{"formula": "orthorhombic Fe₅CoPt₆", "sg": "Immm, No. 71", "xc": "PBEsol", "net magnetization [μ_B/atom]": 1.5}
{"formula": "LiVPt2", "sg": "P4/mmm", "xc": "LDA", "V/N [Å³/atom]": 13}
{"formula": "Cd5Se4Te", "sg": "R3m", "xc": "PBEsol", "V/N [Å³/atom]": 29}
{"formula": "Mo4Pt5Pd", "sg": "P4/mmm", "xc": "PET-MAD-S 1.6 (machine-learned potential)", "formation energy [eV atom⁻¹]": -0.3}
{"formula": "Gd2O3", "sg": "P63/mmc", "xc": "HSE06", "single-crystal elastic constant C44 [GPa]": 59.56, "largest single-site spin moment (m_max) [μB]": 6.952, "ν_VRH": 0.318, "isotropic aggregate V_P [km/s]": 5.302, "polycrystalline transverse sound velocity [km/s]": 2.741, "Debye temperature derived from elastic moduli [K]": 362.3, "experiment": "Gd2O3 (C2/m): Debye temperature = 362 K (polycrystal, from elastic constants, sonic resonance); Gd2O3 (cubic, Ia-3): Poisson's ratio = 0.276 (293 K)"}
{"formula": "rhombohedral Si₉C₇", "sg": "R3m, No. 160", "case": "P = 0.5 GPa", "xc": "r²SCAN+rVV10", "lattice constant a [Å]": 2.819, "unit-cell parameter c [Å]": 79.28, "D_calc [g/cc]": 3.075, "mean nearest-neighbour (NN) spacing [Å]": 1.879, "shortest center-to-vertex distance in the Si coordination polyhedron [Å]": 1.771, "first-shell Si bond distance (max.) [Å]": 3.027}
{"formula": "tetragonal Cu₃CS₄", "sg": "I-42m, No. 121", "xc": "LDA", "remark": "doubtful: it includes the strain energy of another functional's geometry", "formation energy [eV atom⁻¹]": -0.1}
{"formula": "Mg2Zn3S2Te3", "sg": "R3m", "case": "-2% uniaxial strain along [1-100]", "xc": "HSE06", "computed VBM–CBM gap [eV]": 1.5}
{"formula": "trigonal SiC", "sg": "P3m1, No. 156", "case": "+1% isotropic strain within the (11-20) plane", "xc": "PBEsol", "V/N [Å³/atom]": 11, "experiment": "unstrained SiC (R3m): volume = 10.36 Å³/atom (diffraction)"}
{"formula": "orthorhombic Cu₃BrI₂", "sg": "Imm2, No. 44", "xc": "GFN1-xTB (tight binding)", "remark": "without LO-TO splitting", "ω_max(Γ) [cm-1]": 187}
{"formula": "Pb2SnHf3O9", "sg": "Cmmm", "xc": "LAK", "remark": "doubtful: it includes the strain energy of another functional's geometry", "formation energy [eV atom⁻¹]": -2.8}
{"formula": "triclinic V₂WO₈", "sg": "P1, No. 1", "case": "ordered P1 structure with 30% unlike-atom pairs", "xc": "PBEsol", "computed VBM–CBM gap [eV]": 0.8}
{"formula": "K3BAs2", "sg": "C2/c", "xc": "HSE06", "computed VBM–CBM gap [eV]": 2.0}
{"formula": "trigonal MgMnTeO₆", "sg": "P312, No. 149", "case": "P = 2 GPa", "xc": "HSE06", "remark": "not the ground state", "net magnetization [μ_B/atom]": 0.3}
{"formula": "trigonal TlSnSbBr₆", "sg": "P312, No. 149", "xc": "PET-OMAD-S (machine-learned potential)", "remark": "without LO-TO splitting", "ω_max(Γ) [cm-1]": 157}
{"formula": "Dy3Ag3Si2Ge", "sg": "P-62m", "xc": "PBEsol+U", "N(E) within ~0.2 eV of E_F [states/eV per atom]": 0.161, "degree of spin polarisation around E_F [%]": -0.25, "largest single-site spin moment (m_max) [μB]": 4.980}
{"formula": "trigonal NaCuCdS₂", "sg": "P3m1, No. 156", "case": "P = 1.5 GPa", "xc": "r2SCAN", "remark": "doubtful", "directionally averaged hole effective mass (harmonic mean) [m₀]": 0.352}
{"formula": "trigonal Sn₄TiS₄Se₆", "sg": "P3m1, No. 156", "xc": "rev-vdW-DF2", "V/N [Å³/atom]": 24}
{"formula": "monoclinic Al₃AsSb₂", "sg": "Cm, No. 8", "case": "in the unit cell of Ga₃AsSb₂", "xc": "HSE06", "N(E) within ~0.2 eV of E_F [states/eV per atom]": 0.332}
{"formula": "triclinic Na₂Ba₂UO₂S₄", "sg": "P-1, No. 2", "case": "+1.5% isotropic strain within the (001) plane", "xc": "EV93", "direction-averaged optical dielectric constant": 4.658, "orientationally averaged refractive index in the long-wavelength limit": 2.158}
{"formula": "tetragonal Na₂MgH₄", "sg": "I4/mmm, No. 139", "xc": "MACE-MPA-0 (machine-learned potential)", "frequency of the lowest Γ-point optical mode (negative values denote imaginary frequencies) [cm-1]": 91.71}
{"formula": "tetragonal WPdNi₂Ge₂", "sg": "P4mm, No. 99", "xc": "HSE06", "formation energy [eV atom⁻¹]": -0.2}
{"formula": "tetragonal Pt₅CuSi", "sg": "P4/mmm, No. 123", "xc": "PET-OMat-S (machine-learned potential)", "frequency of the lowest Γ-point optical mode (negative values denote imaginary frequencies) [cm-1]": 56.91}
{"formula": "Sc5Bi", "sg": "Cmmm", "xc": "r2SCAN", "D_calc [g/cc]": 4.951, "mean nearest-neighbour (NN) spacing [Å]": 3.161, "lattice constant a [Å]": 4.451, "cell length b [Å]": 14.40, "unit-cell parameter c [Å]": 4.539, "avg. NN distance at the Sc site (12 neighbors) [Å]": 3.248}